Simulation summary

Calculations on Rh₄Sn₃As in Pm with r2SCAN yield a rigidity modulus of 47.1 GPa, an E-modulus of 127 GPa, a lateral contraction ratio ν of 0.35, a volumetric mass density of 9.81 g/cc, a hydrostatic bulk modulus of 133 GPa and a universal anisotropic index of 2.7.

Calculations on C₂₈H₃₂Cl₂MnN₈O₂ in P1̄ with r2SCAN+rVV10 yield a rigidity modulus of 6.4 GPa, an E-modulus of 16.7 GPa, a lateral contraction ratio ν of 0.30, a volumetric mass density of 1.50 g/cc, a hydrostatic bulk modulus of 13.5 GPa and a universal anisotropic index of 1.0.

With r2SCAN, we obtain for K₂(H₆TeO₆)(SeO₄) in C2/c a rigidity modulus of 11.3 GPa, an E-modulus of 29.8 GPa, a lateral contraction ratio ν of 0.31, a volumetric mass density of 3.05 g/cc, a hydrostatic bulk modulus of 26.0 GPa and a universal anisotropic index of 2.9.

With r2SCAN, we obtain for AlF3 in Cmcm a rigidity modulus of 67.3 GPa, an E-modulus of 140 GPa, a lateral contraction ratio ν of 0.04, a volumetric mass density of 2.86 g/cc, a hydrostatic bulk modulus of 48.2 GPa and a universal anisotropic index of 0.65. Measurements on AlF3 (R-3c) find a bulk modulus of 53.06 GPa (powder, 295 K, diamond-anvil X-ray diffraction). Measurements on AlF3 (trigonal, R-3c) find a density of 3.1 g/cm³.

Calculations on Hf3MnRh2 in P4/mmm with r2SCAN yield a rigidity modulus of 70.2 GPa, an E-modulus of 187 GPa, a lateral contraction ratio ν of 0.33, a volumetric mass density of 13.2 g/cc, a hydrostatic bulk modulus of 186 GPa and a universal anisotropic index of 0.18.

With r2SCAN+rVV10, we obtain for NaAu(CN₃S₂)₂·3H₂O in P1̄ a rigidity modulus of 6.7 GPa, an E-modulus of 18.1 GPa, a lateral contraction ratio ν of 0.34, a volumetric mass density of 2.82 g/cc, a hydrostatic bulk modulus of 17.3 GPa and a universal anisotropic index of 4.4.

Calculations on Y₂Sc₃Ru₂ in C2/m with r2SCAN yield a rigidity modulus of 27.0 GPa, an E-modulus of 72.2 GPa, a lateral contraction ratio ν of 0.34, a volumetric mass density of 5.39 g/cc, a hydrostatic bulk modulus of 73.5 GPa and a universal anisotropic index of 0.93.

Calculations on TiTaZn₄ in F4̄3m with r2SCAN yield a rigidity modulus of 80.5 GPa, an E-modulus of 203 GPa, a lateral contraction ratio ν of 0.26, a volumetric mass density of 9.28 g/cc, a hydrostatic bulk modulus of 142 GPa and a universal anisotropic index of 0.04.

Calculations on Zr₃C₂ in R3̄m with r2SCAN yield a rigidity modulus of 68.2 GPa, an E-modulus of 177 GPa, a lateral contraction ratio ν of 0.29, a volumetric mass density of 6.29 g/cc, a hydrostatic bulk modulus of 141 GPa and a universal anisotropic index of 4.1.

Calculations on KAlAs2O7 in P-1 with r2SCAN yield a rigidity modulus of 44.0 GPa, an E-modulus of 105 GPa, a lateral contraction ratio ν of 0.20, a volumetric mass density of 3.69 g/cc, a hydrostatic bulk modulus of 53.7 GPa and a universal anisotropic index of 0.75. In the lab, it shows a density of 3.712 g/cm³ (triclinic, calculated from lattice parameters, X-ray diffraction).

Calculations on TaPt₇ in C2/m with r2SCAN yield a rigidity modulus of 93.3 GPa, an E-modulus of 251 GPa, a lateral contraction ratio ν of 0.35, a volumetric mass density of 20.8 g/cc, a hydrostatic bulk modulus of 274 GPa and a universal anisotropic index of 0.53.

Calculations on Y₃Co₇Cu₂ in R3̄m with r2SCAN yield a rigidity modulus of 26.9 GPa, an E-modulus of 75.2 GPa, a lateral contraction ratio ν of 0.40, a volumetric mass density of 7.53 g/cc, a hydrostatic bulk modulus of 120 GPa and a universal anisotropic index of 4.2.

Calculations on PtAg₅ in P4/mmm with r2SCAN yield a rigidity modulus of 35.4 GPa, an E-modulus of 96.8 GPa, a lateral contraction ratio ν of 0.37, a volumetric mass density of 12.1 g/cc, a hydrostatic bulk modulus of 122 GPa and a universal anisotropic index of 1.2.

Calculations on V₅MoRu₄ in P4/mmm with r2SCAN yield a rigidity modulus of 103 GPa, an E-modulus of 272 GPa, a lateral contraction ratio ν of 0.32, a volumetric mass density of 9.23 g/cc, a hydrostatic bulk modulus of 251 GPa and a universal anisotropic index of 0.02.

With r2SCAN, we obtain for Lu₂Pd₂In in P4/mbm a rigidity modulus of 37.5 GPa, an E-modulus of 100 GPa, a lateral contraction ratio ν of 0.33, a volumetric mass density of 10.8 g/cc, a hydrostatic bulk modulus of 100 GPa and a universal anisotropic index of 0.33.

Calculations on Y₃ZnC in Pnma with r2SCAN yield a rigidity modulus of 42.0 GPa, an E-modulus of 106 GPa, a lateral contraction ratio ν of 0.27, a volumetric mass density of 5.03 g/cc, a hydrostatic bulk modulus of 75.9 GPa and a universal anisotropic index of 0.22.